Simulation summary

When MoWGe<sub>4</sub> in Cmmm, orthorhombic is calculated with PBEsol (remark: without LO-TO splitting), the highest optical phonon frequency at Γ is 271 cm^-1.
We ran MACE-MPA-0 (machine-learned potential) on CdSe in P4<sub>2</sub>/mnm, tetragonal (remark: without LO-TO splitting) and found that its highest optical phonon frequency at Γ is 178 cm^-1.
When Ta<sub>10</sub>MoW in C2/m, monoclinic (+1.5% (001) biaxial strain) is calculated with PBEsol (remark: without LO-TO splitting), the highest optical phonon frequency at Γ is 200 cm^-1.
When YAgO<sub>2</sub> in P6<sub>3</sub>/mmc, hexagonal is calculated with PBEsol (remark: without LO-TO splitting), the highest optical phonon frequency at Γ is 652 cm^-1.
We ran PBEsol on In<sub>7</sub>AlN<sub>8</sub> in P3m1, trigonal (remark: without LO-TO splitting) and found that its highest optical phonon frequency at Γ is 727 cm^-1.
We ran PBEsol on irarsite (IrAsS) in P2<sub>1</sub>3, cubic (remark: without LO-TO splitting) and found that its highest optical phonon frequency at Γ is 390 cm^-1.
When SrMg5 in P6/mmm is calculated with PET-OMat-S (machine-learned potential) (remark: without LO-TO splitting), the highest optical phonon frequency at Γ is 284 cm^-1.
We ran HSE06 on VGe in P213 (on the lattice of RuGe) (remark: without LO-TO splitting) and found that its highest optical phonon frequency at Γ is 340 cm^-1.
When Li<sub>2</sub>CsCl<sub>3</sub> in Immm, orthorhombic is calculated with PBEsol (remark: without LO-TO splitting), the highest optical phonon frequency at Γ is 359 cm^-1.
We ran HSE06 on KNa<sub>2</sub>Au<sub>3</sub>P<sub>2</sub> in R-3m, rhombohedral (remark: without LO-TO splitting) and found that its highest optical phonon frequency at Γ is 359 cm^-1.
When MgV<sub>4</sub>AlC<sub>2</sub> in P-6m2, hexagonal is calculated with MACE-MPA-0 (machine-learned potential) (remark: without LO-TO splitting), the highest optical phonon frequency at Γ is 578 cm^-1.
We ran PBEsol on V<sub>2</sub>MoSi in P4<sub>2</sub>/mmc, tetragonal (remark: without LO-TO splitting) and found that its highest optical phonon frequency at Γ is 382 cm^-1.
When MgCdGe2P4 in I-4 is calculated with r2SCAN (remark: without LO-TO splitting), the highest optical phonon frequency at Γ is 385 cm^-1.
We ran LC-ωPBE+SOC on Na<sub>2</sub>CaPbBr<sub>6</sub> in R3, rhombohedral (remark: without LO-TO splitting) and found that its highest optical phonon frequency at Γ is 187 cm^-1.
When WPtAgAl in F-43m, cubic is calculated with BLYP (remark: without LO-TO splitting), the highest optical phonon frequency at Γ is 220 cm^-1.
We ran r2SCAN on Cs2Li3At5 in C2/m (remark: without LO-TO splitting) and found that its highest optical phonon frequency at Γ is 287 cm^-1.
When Ni<sub>2</sub>B in I4/mcm, tetragonal (+2.4% [001] uniaxial strain, lateral dimensions fixed) is calculated with HSE06 (remark: without LO-TO splitting), the highest optical phonon frequency at Γ is 438 cm^-1.
When PtSe<sub>2</sub> in R-3m, rhombohedral (under an applied pressure of 1 GPa) is calculated with r2SCAN+D3(BJ) (remark: without LO-TO splitting), the highest optical phonon frequency at Γ is 232 cm^-1.
We ran HISS on Lu<sub>2</sub>AsBi in R-3m, rhombohedral (+2.4% (0001) biaxial strain) (remark: without LO-TO splitting) and found that its highest optical phonon frequency at Γ is 156 cm^-1.
When Ag4TiTe4 in I-42m is calculated with HISS+SOC (remark: without LO-TO splitting), the highest optical phonon frequency at Γ is 259 cm^-1.
In the lab, C (Fd-3m) shows a highest zone-centre phonon of 1332 cm⁻¹ (diamond, single crystal, Raman). When diamond (C) is calculated with HSE06 (remark: without LO-TO splitting), the highest optical phonon frequency at Γ is 1372 cm^-1.
As measured, AgNCO (P21/m) has a highest zone-centre phonon of 2152 cm⁻¹ (powder, FT-IR absorption). When AgNCO in P2<sub>1</sub>/m, monoclinic is calculated with LDA (remark: without LO-TO splitting), the highest optical phonon frequency at Γ is 2278 cm^-1.
We ran PBEsol on KHBr<sub>2</sub> in C2/c, monoclinic (remark: without LO-TO splitting) and found that its highest optical phonon frequency at Γ is 1108 cm^-1.
When 2H-NbSe<sub>2</sub> is calculated with rVV10 (remark: without LO-TO splitting), the highest optical phonon frequency at Γ is 281 cm^-1.